Computed values

When Al2GaN3 [P-3m1] (12 GPa) is calculated with PET-OMat-S (machine-learned potential), the atomic volume is 8.5 A^3/atom.
Measurements on Fe2P2O7 (P21/c) find a volume of 11.11 Å³/atom (298 K, diffraction). When Fe2P2O7 [C2/m] is calculated with SevenNet-l3i5 (machine-learned potential) (remark: doubtful: it relaxed to a cell whose proportions differ from the given one's by over 8%), the atomic volume is 11.5 A^3/atom.
We ran PET-OMAD-S (machine-learned potential) on MgHgO2 [P63/mmc] and found that its atomic volume is 13.3 A^3/atom.
When AlCInTi2 [P4/mmm] is calculated with LDA, the atomic volume is 14.1 A^3/atom.
We ran AM05 on GaNi2Pd [P4/mmm] (-0.8% biaxial strain parallel to (110)) and found that its atomic volume is 12.0 A^3/atom.
When NiRu2Sc3 [Cmmm] is calculated with GGA-PBEsol, the atomic volume is 15.6 A^3/atom.
We ran PET-MAD-S 1.6 (machine-learned potential) on MgZn2O3 [I4/mmm] (-1.6% biaxial strain in the (001) plane) and found that its atomic volume is 9.4 A^3/atom.
When ordered Ta0.5Nb0.5W3 [P4/mmm] is calculated with PET-OMat-S (machine-learned potential), the atomic volume is 16.6 A^3/atom.
We ran HSE on Co2CuNb [Fm-3m] (remark: doubtful: a missing or small moment may come from starting with too little spin, or none) and found that its atomic volume is 12.1 A^3/atom.
We ran MS2 on AuInMg [F-43m] and found that its atomic volume is 22.1 A^3/atom.
Experiment gives unstrained TiO2 (I41/amd) a volume of 11.35 Å³/atom (298 K, diffraction). When anatase TiO2 [I41/amd] (+0.8% uniaxial strain along [001]) is calculated with r²SCAN, the atomic volume is 11.4 A^3/atom.
We ran vdW-DF2 on K2MgGeSeS3 [Cm] and found that its atomic volume is 26.7 A^3/atom.
When HKSn [Ama2] (-3% biaxial strain parallel to (001)) is calculated with LDA (remark: doubtful: it relaxed to a cell whose proportions differ from the given one's by over 8%), the atomic volume is 24.3 A^3/atom.
When Ba2BrCIN2 [Cm] is calculated with SOGGA, the atomic volume is 27.2 A^3/atom.
We ran HISS on Mn4BC [I422] and found that its atomic volume is 8.1 A^3/atom.
We ran HSE on Al4CoIrNi2 [Pmmm] and found that its atomic volume is 12.1 A^3/atom.
We ran PET-OMat-S (machine-learned potential) on Mo5Ta [P-3m1] and found that its atomic volume is 16.1 A^3/atom.
We ran r2SCAN+SOC on IrRhCuSi [F-43m] and found that its atomic volume is 12.6 A^3/atom.
When AgBa2NZn [P4/mmm] is calculated with GGA-PBEsol, the atomic volume is 24.9 A^3/atom.
When Pt6Cd3Ag [Pm] is calculated with PET-MAD-S 1.6 (machine-learned potential), the atomic volume is 16.5 A^3/atom.
We ran optPBE-vdW on CuAuSn8 [C222] and found that its atomic volume is 26.1 A^3/atom.
We ran HISS on Al2CuZr [P4/mmm] and found that its atomic volume is 16.3 A^3/atom.
We ran GGA-PBEsol on Mg2O3Zn [Cmcm] and found that its atomic volume is 9.5 A^3/atom.
When Ag2CeCl6Cs [R3] is calculated with PBE0, the atomic volume is 30.4 A^3/atom.